DFT results

CdHg2S3 in Cmc2_1, no. 36, (100) surface plane, slab thickness = 6.2 Å
functional: r2SCAN meta-GGA
mean distance to the nearest neighbour: 2.445 Å
distance between the film's outermost nuclei: 4.297 Å
shortest distance between two atoms: 2.406 Å

CePtSi in I4_1md, no. 109
functional: TM
density of states within about 0.2 eV of the Fermi level: 1.694 states/eV per atom

Ti3Pt2NiSi3 in Imm2, no. 44, neutral Pt-site vacancy (VPt), 36-site supercell, all Δμ = 0 relative to the elemental phases
functional: MACE-MPA-0 (machine-learned potential)
defect formation energy: 2.89 eV

VMo in Pmmn, no. 59, Ta-for-vanadium substitution (Ta_V) (next to 8 Mo and 6 V), x_Ta = 12.5%
functional: r²SCAN+D3(BJ)-ATM+SOC
density of states within about 0.4 eV of the Fermi level: 0.834 states/eV per atom

NbWSe2Te2 in Cm, no. 8
functional: OFR2
remark: doubtful: it includes the strain energy of another functional's geometry
energy of formation: -0.51 eV/atom

Sc2AlSi2 in C2/m, Ga substituting for Si, 1 in 12
functional: r²SCAN+rVV10+SOC
remark: doubtful: it includes the strain energy of another functional's geometry
substitution energy: 0.46 eV

TiPt2Al in P4/mmm
functional: r2SCAN meta-GGA
energy of formation: -1.03 eV/atom

HfZr2TiN4 in P4mm, no. 99, (110) surface plane, slab thickness = 6.7 Å
functional: PET-OMat-S (machine-learned potential)
surface energy: 1.09 J/m2

CaLaCo4 in F-43m, no. 216, neutral Ca-site vacancy (VCa), calculated in a cell of 24 atoms
functional: r2SCAN meta-GGA
mean outward shift of the defect site's first shell of neighbours: 0.027 Å
largest shift of a host atom: 0.615 Å

Sn2S3, sheet
functional: r2SCAN meta-GGA
ionization energy: 5.91 eV

Sc2MnS4 in C2/m
functional: mBEEF
largest spin moment on one atom: 4.419 μB
experiment: Sc2MnS4 (cubic spinel, Fd-3m): ordered moment = 5.27 μB (single crystal, for Mn, 1.38 K, single-crystal neutron diffraction refinement)

TaW2Mo5 in I4/mmm, no. 139
functional: r2SCAN meta-GGA
lattice constant a: 6.342 Å
lattice constant c: 6.337 Å

Ga2Al3Sb5 in I-4m2, no. 119
functional: HSE06 hybrid DFT
volume: 29.2 Å³/atom

InS in R-3m, no. 166, two-dimensional (2D) nanosheet, 4L
functional: PET-MAD-S 1.6+D3(BJ) (machine-learned potential)
cleavage energy: 0.32 J/m2

Ti5InBi2 in C2/c, neutral Bi vacancy, 32-atom cell
functional: GGA-PBEsol
density of states within about 0.4 eV of the Fermi level: 1.097 states/eV per atom

Hf11WO3 in P-1, middle pair
functional: HSE06 hybrid DFT
remark: doubtful: it includes the strain energy of another functional's geometry
interaction energy of the pair (negative for attraction): -0.362 eV

Y5Ge3 in Fmmm, no. 69, Zn-for-Ge substitution (ZnGe) (9-fold site), 1 in every 12 substituted
functional: GGA-PBEsol
substitution energy: 1.47 eV

NaAgF2 in R-3m, no. 166, Hg-for-Na substitution (HgNa), 1 in every 7 substituted
functional: r2SCAN meta-GGA
remark: doubtful
net spin moment of the cell: 0.481 μB
largest spin moment on one atom: 0.109 μB

Mn2GaGe in I4mm, no. 107, (110) surface plane, slab thickness = 5.7 Å
functional: HSE03
theoretical band gap: 0.00 eV

FePt2Au in R-3m, no. 166, (11-20) surface plane, slab thickness = 4.1 Å
functional: HSE06 hybrid DFT
theoretical band gap: 0.00 eV

Ti5VRh6 in Immm
functional: r2SCAN meta-GGA
theoretical band gap: 0.00 eV

Cs3K2AuAs2, (11-20) film, about 9 Å thick (on the ordered crystal's own axes)
functional: DFT-LDA
ionization energy: 2.54 eV

Mg4CdZnS6 in P2/m, no. 10, Ag-for-Cd substitution (AgCd), 1 in every 4 substituted
functional: r2SCAN meta-GGA
lattice constant a: 6.396 Å
lattice constant b: 3.703 Å
lattice constant c: 9.036 Å
mean distance from the doped site to its 6 nearest neighbours: 2.651 Å
change in volume per atom: -0.255 %

KCl2 in C2/m, no. 12
functional: r2SCAN meta-GGA
volume: 32.0 Å³/atom

Co2AgCu2Al5 in Cm, no. 8, neutral Al-site vacancy (VAl) (6-fold site), 30-site supercell, all Δμ = 0 relative to the elemental phases
functional: PET-OMAD-S (machine-learned potential)
defect formation energy: 2.41 eV

RbLiBr2 in Immm, no. 71, (100) surface plane, slab thickness = 10.7 Å
functional: GGA-PBEsol
theoretical smallest direct gap: 3.942 eV

alpha-cristobalite BeF2 in P4_12_12, no. 92, (001) surface plane, slab thickness = 8.3 Å
functional: WC
ionization energy: 8.55 eV

HgGa4As4S in R3m, no. 160
functional: MACE-MPA-0 (machine-learned potential)
bulk modulus: 59 GPa

MgZrIrAl in F-43m, no. 216, (110) surface plane, slab thickness = 9.0 Å
functional: vdW-DF-cx
theoretical band gap: 0.00 eV

Ca2MgCu4Ga3 in C222, Li substituting for Cu (site 2 of 3), 1 in 12
functional: r2SCAN meta-GGA
substitution energy: 0.07 eV

Na2LiRhH6 in P-3m1, no. 164, Cd-for-Na substitution (CdNa), 1 in every 6 substituted
functional: r2SCAN meta-GGA
remark: doubtful
mean distance from the doped site to its 9 nearest neighbours: 2.459 Å

Ni8Sn2Sb in Immm, no. 71
functional: HSE06 hybrid DFT
density of states within about 0.4 eV of the Fermi level: 0.443 states/eV per atom